First-principles data

PET-OMat-S (machine-learned potential) gives Sn3Sb [Pmmm, #47] (remark: doubtful) an average volume per atom of 29.5 A^3/atom.
MACE-MPA-0 (machine-learned potential) gives LaAuAl3 [I4mm] (at 6 GPa) a lowest zone-centre optic mode frequency (negative when imaginary) of 78.54 1/cm.
GGA-PBEsol gives AgAu2Sn [F-43m] a density of 13.89 g/cm³, an average nearest-neighbor distance of 2.888 Å, a unit-cell edge length a of 6.671 Å and a mean bond length between the Sn site and its 8 nearest neighbours of 2.888 Å.
LAK gives YSc2N3 [I4/mmm, #139] (remark: doubtful) a CBM effective mass of 0.27 m₀.
WC predicts that rock-salt PbTe [Fm-3m] has a theoretical VBM–CBM gap of 0.73 eV. In experiments on it, the band gap is 0.19 eV (rock salt, 4 K, earlier experiment).
HSE gives Ce3HfO8 [P4/mmm, #123] a theoretical VBM–CBM gap of 3.47 eV.
rigid-ion Morse (force field) predicts that BaSrGe2O6 [P4/mmm] has an elastic constant C44 of 156.5 GPa, a ν_H of 0.278, a polycrystalline P-wave velocity of 7.020 km s⁻¹, a shear sound speed (polycrystalline) of 3.892 km s⁻¹ and an elastic Debye temperature θ_D of 569.9 K.
GGA-PBEsol predicts that CoF3 [Pm-3m, #221] has a maximum local spin moment of 2.753 μ_B. Measurements on CoF3 (R-3c) find an ordered moment of 4.4 μB (for Co, 4.2 K).
GGA-PBE predicts that AuCuSnBi [P2/m] has an average volume per atom of 22.9 A^3/atom.
PET-OMat-S (machine-learned potential) predicts that In4PAsSb2 [I-4, #82] (-1.5% (001) biaxial strain) has an elastic strain energy of 2.812 meV/atom and a mean in-plane stress σ_∥ (positive = tensile) of -0.962 GPa.
PET-MAD-S 1.6 (machine-learned potential) predicts that ZrWMo4N6 [P3m1, #156] (-1.2% uniaxial strain parallel to [1-100]) has an elastic strain energy of 1.626 meV/atom and a σ (uniaxial, tension positive) of -4.209 GPa.
PBEsol+U predicts that Ba2TiPbO6 [Fm-3m] has a theoretical VBM–CBM gap of 1.43 eV.
PET-OMAD-S (machine-learned potential) gives ZrWHfC3 [P3m1, #156] a shear modulus (VRH average) of 173.6 GPa, a Young's modulus E in the Hill approximation of 427.9 GPa, an elastic constant C11 of 488.3 GPa, an elastic constant C12 of 144.3 GPa, an elastic constant C13 of 169.8 GPa and an elastic constant C33 of 450.9 GPa. As measured, ZrWHfC3 (alloy, Fm-3m) has a Young's modulus of 443 GPa (ultrasonic).
TPSS predicts that a sheet of PbO (+0.5% biaxial strain in its plane) has a theoretical VBM–CBM gap of 2.64 eV.
GGA-PBEsol gives HfMoNi [Imma, #74] (-1% (001) biaxial strain) a mean density of states in a window of roughly ±0.2 eV centred on E_F of 1.030 states/eV per atom, an elastic strain energy of 2.686 meV/atom and a mean in-plane stress σ_∥ (positive = tensile) of -2.958 GPa.
HSE03 predicts that AgFeO2 [Cmcm, #63] (+2% uniaxial strain parallel to [100]) has a magnetization M of 0.00 μ_B/atom.
MACE-MPA-0 (machine-learned potential) predicts that Ti4Ir7Co [C2/m, #12] (10 GPa) has an average volume per atom of 14.9 A^3/atom.
vdW-DF gives Ba3ZrHf2O9 [P4/mmm, #123] a theoretical VBM–CBM gap of 3.40 eV.
WC predicts that stishovite (SiO2) has an average volume per atom of 7.9 A^3/atom. Experimentally, SiO2 (P42/mnm) has a volume of 7.75 Å³/atom (diffraction).
GGA-PBEsol gives MgCd2Te3 [Imm2] a lowest zone-centre optic mode frequency (negative when imaginary) of 33.10 1/cm.
MACE-MPA-0 (machine-learned potential) gives Mg2Co3Fe3C2 [P-4m2, #115] a formation energy from the elements of -0.04 eV atom⁻¹.
GGA-PBE gives Fe3P2O10 [C2/m, #12] (+1% uniaxial strain parallel to [100]) a mean density of states in a window of roughly ±0.4 eV centred on E_F of 0.320 states/eV per atom, a spin polarization near E_F of -30.91 %, a maximum local spin moment of 3.879 μ_B, an elastic strain energy of 0.239 meV/atom and a σ (uniaxial, tension positive) of 0.929 GPa.
MACE-MPA-0 (machine-learned potential) gives Ir2Sb [Fm-3m, #225] a shear modulus (VRH average) of 55.16 GPa, a Young's modulus E in the Hill approximation of 150.2 GPa, an elastic constant C11 of 238.6 GPa, an elastic constant C12 of 152.0 GPa, an elastic constant C44 of 64.83 GPa and a ν_H of 0.362.
WC predicts that cubic perovskite CsPbBr3 (remark: doubtful: it includes the strain energy of another functional's geometry) has an energy relative to the Pnma phase of 28.06 meV/atom.